First-principles data

Cu2ZnGeTeS3 in No. 1; HSE; calculated band gap: 1.52 eV
Cu3AsSeS3 in No. 8; RPBE (remark: −1.08 eV and −1.04 eV on other faces); adsorption energy of H less that of OH by RPBE: -1.29 eV
In5As3Se3 in No. 8; HSEsol; calculated band gap: 0.96 eV
VO2(M1) in P21/c; r²SCAN; density: 4.72 g/cm³; cohesive energy: 6.07 eV/atom; states at Fermi level: 0.418 per eV per atom [lab value: density 4.65 g/cm³, cohesive energy 5.96 eV per atom (heats of formation)]
Mg3Nb6O11 in No. 164; r²SCAN; volume: 11.8 Å³ per atom [lab value: volume 11.80 Å³/atom (diffraction)]
C6H12O8·H2O in No. 2; r2SCAN+rVV10; bulk modulus: 23 GPa
Ba4Ni2Zn in P-3m1; GGA-PBEsol; volume: 35.8 Å³ per atom
(1 0 5)-oriented TaRu5Si4 surface in No. 123; r²SCAN; adsorption energy of H2O by r2SCAN: -1.04 eV; adsorption energy of NH3 by r2SCAN: -1.51 eV; adsorption energy of H2O less that of NH3 by r2SCAN: 0.461 eV
KBiS2 in No. 166; HSE06 with spin-orbit coupling; excess of the least direct gap over the band gap by HSE06 with spin-orbit coupling: 0.34 eV; narrowing of HSE06's band gap by spin-orbit coupling: 0.58 eV
Cr4Sn3Ru(PO4)8 in No. 8; r2SCAN+U; density: 4.22 g/cm³; energy above competing phases: 120 meV/atom; states at Fermi level: 0.21 per eV per atom
NaCl-type BaS; r²SCAN; net magnetic moment: 0.00 μB per atom
(0 1 2)-oriented Li3Cu8 surface in No. 2; r²SCAN; adsorption energy of whole H2O in r2SCAN: -0.67 eV